Calculated properties

CuInS2 [C2/m] by DFT-PBE -> ΔHf -0.30 eV/atom [observed: CuInS2 (I-42d): formation enthalpy -221.7 kJ/mol, or -0.5744 eV/atom]